First-principles data

* hexagonal C2 P1 Sb1 Ti4 (P-6m2): r²SCAN volume 13.7 Å³ per atom
* Ni2SbTe3 (P-3m1), Mn substituting for Ni (next to 6 Te), 1 in 12: HSE (remark: doubtful: the cells may be in different spin or electronic states, so their differences needn't come from the stated change) density of states within about 0.4 eV of the Fermi level 0.361 states/eV per atom
* Ge4SSe3 (P21), Sb substituting for Ge (site 4 of 4), 1 in 16: PET-OMAD-S (machine-learned potential) (remark: doubtful: it includes the strain energy of another functional's geometry) substitution energy 0.39 eV
* In2Ga2N3As (Cm), (010) surface, 5.1 Å film: HSE (remark: doubtful: it includes the strain energy of another functional's geometry) surface energy 0.76 J/m²
* Ga2Al5GeSb8 (C2), middle pair: r²SCAN interaction energy of the pair (negative for attraction) -0.007 eV
* monoclinic N3 O2 Ti8(1 1 0) surface (C2/m), thickness t = 5.0 Å: r²SCAN density of states within about 0.2 eV of the Fermi level 0.731 states/eV per atom
* monoclinic Ga1 In6 Se3 Te4 (Cm), chlorine-for-selenium substitution (ClSe) (site 3 of 3), on 1 of 9 sublattice sites: MS0 density of states within about 0.4 eV of the Fermi level 0.405 states/eV per atom
* Cu3SbTe4 (Pmn21), (110) surface, 11.1 Å film: GGA-PBEsol work function 4.98 eV
* hexagonal Sb3 Sc10 Te3 (P-62m): OFR2 density of states within about 0.4 eV of the Fermi level 0.783 states/eV per atom
* trigonal S2 Se2 Sn1 V1 (P-3m1), antimony-for-tin substitution (Sb_Sn), on 1 of 4 sublattice sites: r²SCAN+D3(BJ) substitution energy 1.19 eV
* chalcopyrite cadmium silicon arsenide (I-42d), silver-for-silicon substitution (AgSi), on 1 of 8 sublattice sites: HSE (remark: doubtful: it includes the strain energy of another functional's geometry) substitution energy 2.92 eV
* tetragonal Ag2 Sr2 Y1 (P4/mbm), indium-for-silver substitution (InAg), on 1 of 12 sublattice sites: r²SCAN substitution energy -0.50 eV
* tetragonal Hf3 Mg5 (P4/mmm): WC density of states within about 0.2 eV of the Fermi level 0.661 states/eV per atom
* monoclinic Nb2 S4 Se2 W1 (Cm): BEEF-vdW energy of formation -0.90 eV per atom
* Y3Pd2Sn3 (P-62m): vdW-DF2 (remark: doubtful: it includes the strain energy of another functional's geometry) energy of formation -0.68 eV per atom
* W2SeTe3 (P-6m2): r²SCAN+rVV10 lattice constant a 3.474 Å, lattice constant c 27.94 Å
* tetragonal La1 O1 Se2 Te1(1 0 0) surface (P4/nmm), thickness t = 8.2 Å: r²SCAN work function 4.58 eV
* orthorhombic Ag1 Au3 La2 (Fmmm), mercury-for-gold substitution (HgAu) (site 1 of 2), on 1 of 18 sublattice sites: r²SCAN+SOC (remark: doubtful: it includes the strain energy of another functional's geometry) substitution energy 0.31 eV
* Ti4Ir2Co (R-3m): GGA-PBEsol elastic constant C13 154.7 GPa, elastic constant C33 247.8 GPa, elastic constant C44 62.34 GPa, largest spin moment on one atom 0.432 μB, Poisson's ratio (Hill average) 0.360, longitudinal speed of sound in a polycrystal 5.204 km/s
* orthorhombic Co4 Ge4 Nb2 Zr1 (Immm): HSE density of states within about 0.4 eV of the Fermi level 0.371 states/eV per atom, energy of mixing from Nb3Co4Ge4 and Zr3Co4Ge4 in the Immm structure -7.284 meV/atom
* Si4C3Sn (Cm): PET-OMat-S (machine-learned potential) volume 14.0 Å³ per atom
* SbGaTe3 (P21/m), sheet, 2 layers: HSE06+D3 electron affinity 4.37 eV
* MgLa2GeO6 (R-3): DSH calculated widest gap near the Fermi level 7.154 eV, calculated gap between filled and empty levels 7.154 eV
* CaMgLa2 (P4/mmm), (110) surface, 8.5 Å film: HSE03+SOC work function 2.86 eV
* ZrFeZn4 (F-43m), Ru substituting for Fe, 1 in 4: mBJ calculated gap between filled and empty levels 0.162 eV
* rhombohedral Ga1 Lu1 O3 (R-3c): GGA-PBEsol volume 10.7 Å³ per atom
* tetragonal ZrTiO4 (zirconium titanate) (I4_1md), (1 1 0) surface, thickness t = 9.4 Å: HSE calculated band gap 4.70 eV [expt.: bulk ZrTiO4 (alloy, Pbcn): band gap = 3.65 eV (diffuse reflectance at room temperature)]
* 6R-tantalum disulfide (R3m), lead-for-tantalum substitution (PbTa) (site 2 of 2), on 1 of 8 sublattice sites: LDA (remark: doubtful: it includes the strain energy of another functional's geometry) substitution energy 5.37 eV
* rhombohedral Rh6 Ta7 (R-3m): HSE (remark: doubtful: it includes the strain energy of another functional's geometry) energy of formation -0.56 eV per atom
* rhombohedral Al7 La6(10-11) surface (R-3m), thickness t = 9.9 Å: GGA-PBEsol work function 2.96 eV
* trigonal Al1 Hf2 Ni4 Zn1(10-10) surface (P-3m1), thickness t = 3.5 Å: GGA-PBEsol surface energy 2.71 J/m²
* rhombohedral Cr9 W4 (R-3m): HSEsol calculated band gap 0.00 eV